r2SCAN gives Ca16Al24Cr3MoO64 in #82 a ΔE_f of -3.14 eV atom⁻¹.
r2SCAN predicts that MnRuAs2 in #11 has a ρ of 7.88 g/cm3, a formation energy ΔE_cp relative to the most competing phases of 57 meV/atom, a cohesive energy E_c of 4.19 eV atom⁻¹ and a density of states at the Fermi level of 0.31 per eV per atom.
RPBE predicts that the ErAsTe(101) surface in #62 has a ΔE_OH* (RPBE) of -1.33 eV.
the study of adsorption in HSE06+D4 (starting from r²SCAN's structures) gives the (100) surface of orthorhombic LaFeO3 in Pnma a ΔE_ads(OH) at the HSE06-D4 level of 0.50 eV.
r2SCAN predicts that the Ta4Nb3Co6(0001) surface in #166 (remark: on the Nb side of (0001), next to Nb) has a ΔE‡_diss(H2O*, r²SCAN) of 0.33 eV, a DFT-r2SCAN energy of side-by-side H2O dissociation products of -2.75 eV and a r²SCAN transition state energy for dissociative chemisorption of H2O of -0.584 eV.
r2SCAN predicts that A-type Pr2O3 in P-3m1 has a cell volume per atom of 15.9 Å^3/atom. Experiment gives Pr2O3 (P321) a volume of 15.40 Å³/atom (diffraction).
HSE06 predicts that Ga2Al4O9 in #165 has a net magnetization of 0.00 μ_B/atom.
HSE06+TS (on r²SCAN+rVV10's structures) gives Ge3Sb2O9 in #176 (scheme: MBD-FI, parts: layers) a HSE06 exfoliation energy E_exf with TS dispersion correction of 37.6 meV/Å^2.
r²SCANh gives hexagonal magnesium boron nitride a ΔE_f of -1.04 eV atom⁻¹.
r²SCAN+rVV10 gives spinel Lu2CdSe4 a cell volume per atom of 27.1 Å^3/atom.
r2SCAN predicts that Ba7Al10 in #166 has a compression modulus of 32 GPa.
RPBE predicts that the CuAl2-type diiron boride(310) surface has an E_vac − E_F of 4.30 eV. In the lab, Fe2B (I4/mcm) shows a work function of 3.3 eV.
r2SCAN gives Zr2Fe3Si in #194 a ΔE_f of -0.46 eV atom⁻¹.
HSE06 predicts that InOF in Fddd has an electron Fermi-surface complexity factor calculated with the HSE06 hybrid functional of 1, a minimum eigenvalue of the electron effective mass tensor at the HSE06 level of 0.28 mₑ, a HSE06 electron effective mass along the heaviest direction of 0.29 mₑ, an assured electron Fermi-surface complexity factor N_v*K* at the HSE06 level of 1, an assured electron density-of-states effective mass (HSE06) of 0.28 mₑ and a smallest vertical energy difference, up to 5 eV, between the electron band and the next band near the conduction band edge in HSE06 of 4.73 eV.
r2SCAN gives rock-salt barium telluride (no spin) a theoretical band gap of 2.00 eV.
HSE06 gives MgIn2SnAs4 in #121 a theoretical lowest direct bandgap of 0.92 eV and a bandgap calculated with spin–orbit coupling (SOC) of 0.81 eV.